Calculations on zinc(II) oxide with PBEsol yield an average volume per atom of 11.8 Å3/atom. In experiments on it, the volume is 11.90 Å³/atom (293 K, diffraction).
Calculations on Ba7Sr in Fm-3m with PBEsol yield a theoretical band-gap energy of 0.00 eV.
With LDA, we obtain for Heusler HfPd₂Al (at p = 16 GPa) a DOS within ~0.2 eV of E_F of 0.562 states/eV per atom and a mean magnitude of the group velocity on the Fermi surface of 4.609 10⁵ m/s.
With revPBE+D3(BJ), we obtain for 3C-silicon carbide in F-43m (+2% axial strain in the [110] direction) a theoretical minimum direct band gap of 4.384 eV. In experiments on unstrained SiC (3C, F-43m), the smallest direct gap is 6.0 eV (298 K).
With LDA, we obtain for half-Heusler HfPtGe in F-43m (+2% (110) biaxial strain) an average volume per atom of 19.0 Å3/atom.
With PBEsol, we obtain for TaMo2 in Fmmm an isotropic aggregate V_S of 2.896 km s⁻¹ and an elastic-constant Debye temperature T_D of 382.9 K.
With rev-vdW-DF2, we obtain for perovskite KTO (+0.75% (001) biaxial strain) an average volume per atom of 12.8 Å3/atom. In experiments on unstrained KTaO3 (Pm-3m), the volume is 12.69 Å³/atom (298 K, diffraction).
With PBEsol, we obtain for hexagonal tantalum mononitride in P6₃mc a density of 12.67 g/cm3, a mean NN distance of 1.965 angstrom, an a of 3.121 angstrom, a lattice parameter c of 6.057 angstrom and a minimum distance from Ta to any other atom of 1.965 angstrom. Experiment gives TaN (phase not stated) a density of 13.7 g/cm³.
Calculations on rhombohedral KSe₃Br in R3m with r2SCAN yield a density of 3.349 g/cm3, a mean NN distance of 2.704 angstrom, an a of 7.797 angstrom, a lattice parameter c of 10.05 angstrom and a d_avg (Se site to first-shell neighbours) of 2.407 angstrom.
With LDA, we obtain for tetragonal LuNi₂Ga₂ in I4/mmm a DOS within ~0.2 eV of E_F of 0.755 states/eV per atom.
With PBEsol, we obtain for tetragonal YScP₂O₈ in I-4m2 a polycrystalline longitudinal sound velocity of 7.870 km s⁻¹, an isotropic aggregate V_S of 4.217 km s⁻¹ and an elastic-constant Debye temperature T_D of 626.9 K.
Calculations on rhombohedral NaNCO in R3m (+2% (11-20) biaxial strain, out-of-plane dimension fixed) with PET-OMat-S (machine-learned potential) yield an energy relative to the unstrained structure of 2.687 meV/atom and a direction-averaged in-plane stress σ_ip (positive for tension) of 1.354 GPa.
Calculations on rhombohedral sodium indate in R-3m (+1.2% (0001) biaxial strain) with AM05 yield an energy relative to the unstrained structure of 2.673 meV/atom and a direction-averaged in-plane stress σ_ip (positive for tension) of 3.039 GPa.
With r2SCAN, we obtain for SiGe in P-3m1 (+3% biaxial strain in the (0001) plane) a strain along the (0001) plane normal of -0.732 %.
With SCAN, we obtain for rock-salt LaAs in Fm-3m (remark: doubtful: the gap is so narrow that the bands may be crossed or inverted) a theoretical minimum direct band gap of 0.389 eV.
With PBEsol, we obtain for antifluorite Mg2Ge in Fm-3m an a of 6.359 angstrom, a density of 3.131 g/cm3, a mean NN distance of 2.754 angstrom and a mean Ge–neighbor distance (8 nearest neighbors) of 2.754 angstrom. In experiments on it, a = 6.378 Å (300 K) and the density is 3.08 g/cm³ (antifluorite).